According to DFT (r2SCAN), In₂TeSe₂ (I4₁md, #109) has a shear modulus of 11 GPa and a Young's modulus of 27 GPa.
At the r2SCAN+rVV10 level, Dy₃SnSe₂ (P3̄m1, #164) shows a density of 8.30 g/cm³, an energy above competing phases of 55 meV/atom and a states at Fermi level of 0.35 per eV per atom.
According to hybrid DFT (HSE06), Zn₂Sc₂O₅ (R3m, #160) has a calculated least direct gap of 4.29 eV.
At the the study of adsorption in BEEF-vdW (on RPBE's structures) level, the (31-2) surface of Ta2V3C4 (C2/m) shows a spread of the adsorption energy of CO over BEEF-vdW's ensemble of 0.28 eV.
According to r2SCAN+U, K₂NiO₂ (I4/mmm, #139) has a density of 2.85 g/cm³ and an energy above competing phases of -27 meV/atom.
According to r2SCAN+D4, Mo₂TeSe₃ (Cmce, #64) has a volume of 22.5 Å³/atom.
According to DFT (r2SCAN), Sr2RhO4 (I4/mmm) (remark: the magnetic order is undecided) has a net moment of 0.16 μB/atom.
At the r2SCAN+rVV10 level, Sc₆Ga₂O(202̄1) (P3̄m1, #164) shows a surface energy of 1.41 J/m2.
According to DFT (r2SCAN), a neutral Zr vacancy in Ba4Zr3O10 (I4/mmm) (Zr-rich) has a defect formation energy of 15.66 eV.
According to DFT (r2SCAN), the (210) surface of B2 PdCu (Pm-3m) has a work function of 4.82 eV.
According to BEEF-vdW against the same mixture relaxed again, Sc2BiSe (R-3m) (compare: mixture) has an energy in BEEF-vdW above the mixture of its competing phases of 54 meV per atom.
According to hybrid DFT (HSE06), La5Mn5O16 (P1) has a calculated band gap of 0.00 eV.
According to r2SCAN+rVV10, Cu₂Al₂Te₃S (C2, #5) has a mean electron mass of 0.27 m_e.
At the r2SCAN+rVV10 level, Cu₂MgSiSe₃S (Pmn2₁, #31) shows a bulk modulus of 71 GPa.
At the r2SCAN+rVV10 level, In₂S₃ (I4₁md, #109) shows a binding energy of a hydrogen-like donor of 87.3 meV, an orbital radius of a hydrogen-like donor of 11.4 Å and a static permittivity that screens a point charge of 7.4.
At the hybrid DFT (HSE06) level, beta-LiAsSe₂ shows a calculated least direct gap of 1.35 eV and a calculated band gap with spin-orbit coupling of 1.22 eV. When it is measured, the optical gap is 1.06 eV (at an unstated temperature).
At the r2SCAN+U level, FeIn3Ti2O10 (P21) shows a bulk modulus of 195 GPa.
At the DFT (r2SCAN) level, a neutral Mn monovacancy in MnIr₂ (C2/m, #12) shows a change of the net moment by a vacancy of 3.71 μB.
According to RPA, on RPBE's structures, the (001) surface of Na2HgO2 (I4/mmm) (sites: 1) (remark: relaxed again to a volume 11% larger than its try's) has an adsorption energy of H in the RPA of 0.10 eV.
At the r2SCAN+rVV10 level, In₂GeTe (I4̄2d, #122) shows a volume of 32.2 Å³/atom.
At the DFT (r2SCAN) level, the (100) surface of Bi2Ir2O7 (Fd-3m) shows a surface energy of 1.31 J/m2.
According to r2SCAN+rVV10, BaLaPd2Sb2 (P-3m1) has a volume of 27.5 Å³/atom.
According to DFT (r2SCAN), Co₃Pd(303̄1) (P6₃/mmc, #194) has a work function of 4.65 eV.
At the r2SCAN, against HSE06's band edges level, In-site Cu in ZnIn₂GeN₄ (I4̄2m, #121) shows a defect's donor level, below the conduction-band bottom of 0.91 eV, a defect's acceptor level, above the valence-band top of 1.30 eV and a defect's deepest level, from the nearer band edge of 0.62 eV.
According to DFT (r2SCAN), the (213) surface of scheelite-type YVO4 (I41/a) has a surface energy of 1.07 J/m2.
According to DFT (r2SCAN), Sr₃Cd₄Sn₄ (Immm, #71) has a volume of 28.4 Å³/atom.
At the DFT (r2SCAN) level, Co2Ni5 (C2/c) shows a largest atomic moment of 2.03 μB, a magnetisation of 1.17 T, a size of the spin polarisation at Fermi level of 74 % and a lead of parallel spins over the best other order of 51 meV per magnetic atom.
At the QSGW with the vertex level, Zn₃BeS₄ (I4̄2m, #121) shows a band gap by QSGW with the vertex of 4.59 eV and a least direct gap by QSGW with the vertex of 4.59 eV.
At the DFT (r2SCAN) level, Ir₃Si₂ (P3̄m1, #164) shows a volume of 14.1 Å³/atom.
At the DFT (r2SCAN) level, In₃GaN₄ (P6₃mc, #186) shows an energy of formation of -0.22 eV/atom.
According to r2SCAN with independent particles and r2SCANh's gap, at 589 nm, Mg₇Zn₁₆GeS₂₄ (Pm, #6) (gap: own, wavelength: 589, thickness: 500) has a refractive index at 589 nm, if that lies below the direct gap of 2.33 and a birefringence at 589 nm, if that lies below the direct gap of 0.012.
At the DFT (r2SCAN) level, AuO (P2₁/c, #14) shows an energy of formation of -0.11 eV/atom.